First-principles data

With rev-vdW-DF2, we obtain for triclinic Sn15CH64 [P1] a volume of 15.8 Å³ per atom. With r2SCAN, we obtain for YFe2Al [Pmma] a volume of 17.4 Å³ per atom. With r2SCAN, we obtain for tetragonal Li2SnN2 [I-42d] a volume of 11.8 Å³ per atom. Calculations on monoclinic RbZnPO4 [P21] with r2SCAN yield a volume of 15.3 Å³ per atom. Calculations on Ca3UO6 [R-3] with HSE06 yield a volume of 15.2 Å³ per atom. Measurements on Ca3UO6 (P21) find a volume of 14.16 Å³/atom (diffraction). Calculations on La12P4HS8 [Pmm2] (no spin) with r2SCAN yield a volume of 25.4 Å³ per atom. With r2SCAN, we obtain for orthorhombic PbTa2O6 [Pnma] a volume of 13.4 Å³ per atom. With r2SCAN+rVV10, we obtain for tetragonal RhAu [P4/mmm] (no spin) a volume of 15.3 Å³ per atom. With r2SCAN+rVV10, we obtain for tetragonal SrZnSe2 [I-42d] a volume of 25.9 Å³ per atom. With r2SCAN+D4, we obtain for orthorhombic NdB [Cmcm] a volume of 20.6 Å³ per atom. With r2SCAN, we obtain for tetragonal Y2Ni2In [P4/mbm] a volume of 19.9 Å³ per atom. With r2SCAN+rVV10, we obtain for tetragonal Ba2Ga7Sn [P-4m2] a volume of 23.2 Å³ per atom. With r2SCAN+rVV10, we obtain for orthorhombic BaCe2O4 [Pnma] a volume of 17.1 Å³ per atom. With r2SCAN, we obtain for tetragonal TmAgS2 [I41md] a volume of 21.3 Å³ per atom. With r2SCAN, we obtain for hexagonal Ti6GaSi [P-6m2] a volume of 15.8 Å³ per atom. With r2SCAN+rVV10, we obtain for tetragonal GdBiCr2O8 [I-4m2] a volume of 13.7 Å³ per atom.